Calculated properties

HSE06@PBE predicts that the (110) facet of ordered Hf0.5Zr0.5O2 (space group I4_1/a, No. 88) (slab thickness = 3.6 Å) has an EA of 1.7 eV. HSEsol gives a sheet of CdCl6Ge an EA of 4.7 eV. PBE+D3(BJ) predicts that a sheet of Zn2PBr (space group R3m) (1 layer) (remark: doubtful) has an EA of 3.7 eV. GGA-PBEsol predicts that the (001) facet of KNaTe (space group Pnma, No. 62) (slab thickness = 9.2 Å) has an EA of 1.6 eV. SCAN predicts that a (110) film of AsIn (thickness t ≈ 13 Å) has an EA of 4.4 eV. GGA-PBE gives the (110) facet of 3C-CSi (9.3 Å layer with hydrogen surface passivation) an EA of 3.1 eV. optB86b-vdW predicts that a sheet of ordered GeS0.5Se0.5 (space group Pmc2_1, No. 26) (N = 2 layers) (remark: doubtful) has an EA of 3.6 eV. PBE+D3 gives the (110) facet of cubic GaP (slab thickness = 9.6 Å) an EA of 4.3 eV. In the lab, it shows an electron affinity of 3.74 eV ((110) face, photoemission ionisation energy less the band gap). r²SCAN predicts that the (001) surface of alpha-cristobalite GeO2 (space group P41212) (7.2 Å film) has an EA of 5.5 eV. TPSS gives a sheet of ordered W0.5Mo0.5S2 an EA of 4.0 eV. HSE06@PBE gives a sheet of epsilon-GaTe (space group P-6m2, No. 187) (N = 3 layers) an EA of 3.9 eV. PBEsol+D3 gives the (10-11) facet of T2-Al2C2Mg (slab thickness = 7.9 Å) an EA of 2.1 eV. GGA-PBEsol gives the (11-20) facet of IPZn2 (space group P3m1, No. 156) (slab thickness = 6.0 Å) an EA of 3.5 eV. HSE06@PBE predicts that a sheet of ordered In0.75Ga0.25Se (space group Cm, No. 8) (number of layers: 1) (remark: doubtful) has an EA of 4.0 eV. optB88-vdW gives the (100) facet of AlAs2Ga2Sb (space group I-4m2, No. 119) (slab thickness = 8.2 Å) an EA of 4.1 eV. HSE03 predicts that the (001) facet of AsMgNa (space group P4/nmm, No. 129) (slab thickness = 14.4 Å) has an EA of 1.8 eV. SCAN gives the (11-20) facet of AlHSnSr (space group P3m1, No. 156) (slab thickness = 8.9 Å) an EA of 3.5 eV. vdW-DF gives the (11-20) facet of ordered Mg0.5Cd0.5S (space group R3m, No. 160) (slab thickness = 6.1 Å) an EA of 3.4 eV. PBEsol+D3 gives a sheet of skippenite (Bi2Se2Te) (space group R-3m) (1 layer) an EA of 4.8 eV. DFT-LDA predicts that a sheet of GaSe (space group C2/m) (2 layers) has an EA of 4.1 eV. In the lab, GaSe (phase not stated) shows an electron affinity of 3.35 eV. PW91 gives the (110) facet of gamma-BrCu (space group F-43m, No. 216) (slab thickness = 3.9 Å) an EA of 3.0 eV. GGA-PBEsol gives the (010) surface of TaVO5 (space group P21/m) (3.7 Å film) an EA of 5.0 eV. HSE06+D3(BJ) gives the (10-11) facet of ilmenite NaNbO3 (slab thickness = 8.9 Å) an EA of 2.2 eV. GGA-PBEsol predicts that a sheet of O3PbSe has an EA of 2.3 eV. PBE+D4 predicts that the (110) facet of HLi (space group Fm-3m, No. 225) (slab thickness = 4.2 Å) has an EA of 1.2 eV. DFT-LDA predicts that a sheet of alpha-MoO3 (space group Pnma, No. 62) (number of layers: 1) has an EA of 7.5 eV. In experiments on MoO3 (Pnma), the electron affinity is 6.4 eV. PBE+D3(BJ) predicts that the (110) facet of diamond-cubic Ge (space group Fd-3m, No. 227) (4.0 Å layer with hydrogen surface passivation) has an EA of 3.1 eV. GGA-PBE gives the (110) facet of rock-salt BaTe (slab thickness = 5.0 Å) an EA of 2.1 eV. Measurements on BaTe (cubic, Fm-3m) find an electron affinity of 1.43 eV (298 K). PBE+D3 predicts that the (001) surface of rock-salt AgCl (space group Fm-3m) (11.2 Å film) has an EA of 4.5 eV. Experimentally, AgCl (Fm-3m) has an electron affinity of 3 eV. PBE+D3 gives the (010) facet of GeN4Si2 (space group P2_1/m, No. 11) (slab thickness = 4.4 Å) an EA of 5.1 eV. GGA-PBE gives a (0001) film of O2Si (thickness ~7 Å, Se replacing the outermost O atoms) an EA of 4.1 eV. GGA-PBE gives the (001) surface of SnS2 (space group Fd-3m) (10.3 Å film) an EA of 5.0 eV. As measured, SnS2 (2H polytype, hexagonal layered, P-3m1) has an electron affinity of 4.16 eV (single crystal, (001) face, 300 K, IPES and XPS secondary electron cut-off).